Calculated properties

Q: What does WC give for TiNbRu2 [P4/mmm, tetragonal] (+2.4% shear deformation between [100] and [001])?
A: The density of states within about 0.2 eV of the Fermi energy is 1.067 states/eV per atom and the mean magnitude of the group velocity on the Fermi surface is 3.121 10⁵ m/s.

Task: estimate the PBEsol result for SrNi2As2 [I4/mmm, tetragonal].
Answer: ΔE_f -0.70 eV/atom

Task: estimate the rVV10 result for Hg2At3Br [Cm, monoclinic].
Answer: average electron effective mass 0.22 m_0

Q: What does HSE06 give for Sc2ZrGaC [P4/mmm] (remark: doubtful: it includes the strain energy of another functional's geometry)?
A: The ΔE_f is -0.78 eV/atom.

Q: What does MS1 give for YInOSe2 [P4/nmm, tetragonal]?
A: The ΔE_f is -1.85 eV/atom.

Q: What does r2SCAN+rVV10 give for ordered HgBr1.5I0.5 [Cm, monoclinic] (external pressure of 2 GPa)?
A: The mean atomic volume is 30.0 Å^3/atom.

Task: estimate the PBEsol result for Rh2Co4AlGa5 [I4/mmm].
Answer: computed VBM–CBM gap 0.00 eV

Task: estimate the LDA result for Ta5Cr [P4/mmm, tetragonal].
Answer: mean atomic volume 16.2 Å^3/atom

Task: estimate the PBEsol result for ordered PbSe0.5Te0.5 [P-6m2, hexagonal].
Answer: ΔE_f -0.32 eV/atom

Q: What does HSE06+D3(BJ) give for PdPt2TeS4Se [P1, triclinic]?
A: The computed VBM–CBM gap is 0.00 eV.

Q: What does QSGW give for SiO2 [P6322] (+3.38% shear strain between [11-20] and [1-100])?
A: The computed VBM–CBM gap is 10.23 eV.
Experiment gives unstrained SiO2 (quartz, P3121) a band gap of 9.0 eV (approximate).

Task: estimate the HSE06 result for Mg3Hg3Se2S4 [Cm, monoclinic].
Answer: mean atomic volume 25.5 Å^3/atom

Q: What does LDA give for NbTi3Ge2 [I4mm, tetragonal]?
A: The density of states within about 0.2 eV of the Fermi energy is 0.733 states/eV per atom.

Task: estimate the LDA result for Cu2SiS2Te [Imm2, orthorhombic] (external pressure of 12 GPa).
Answer: mean atomic volume 17.2 Å^3/atom

Q: What does PBEsol give for CsRb3TeHI [Imm2, orthorhombic] (remark: without LO-TO splitting)?
A: The highest phonon wavenumber at q = 0 (without LO–TO splitting) is 698 cm^-1.

Task: estimate the HSE06 result for Pb4SnSe2Te3 [R3m, rhombohedral].
Answer: computed VBM–CBM gap 0.71 eV

Q: What does HISS give for MgTi2Au3 [P4/mmm, tetragonal]?
A: The mean atomic volume is 17.3 Å^3/atom.

Task: estimate the HSE06 result for RuRhAl [Cmcm, orthorhombic] (lattice fixed to that of RuCoAl).
Answer: density of states within about 0.2 eV of the Fermi energy 0.551 states/eV per atom

Task: estimate the PET-OMat-S (machine-learned potential) result for Cu3SbS4 [P-43m, cubic] (under uniaxial strain of -1.2% in the [111] direction) (remark: without LO-TO splitting).
Answer: highest phonon wavenumber at q = 0 (without LO–TO splitting) 292 cm^-1
Experiment gives Cu3SbS4 (I-42m) a highest zone-centre phonon of 344 cm⁻¹ (film, Raman).

Q: What does HSE06 give for TiGe3C4 [P3m1]?
A: The computed VBM–CBM gap is 1.40 eV.

Task: estimate the HSE06 result for Ta3TiCN3 [P4mm, tetragonal].
Answer: computed VBM–CBM gap 0.00 eV

Task: estimate the LDA result for TiTe3 [Cmcm].
Answer: density of states within about 0.2 eV of the Fermi energy 0.391 states/eV per atom

Task: estimate the AM05 result for LiRuGa2 [Fm-3m, cubic].
Answer: ΔE_f -0.34 eV/atom

Q: What does r2SCAN give for Au2MnZrSe4 [Fmm2, orthorhombic]?
A: The mean atomic volume is 26.4 Å^3/atom.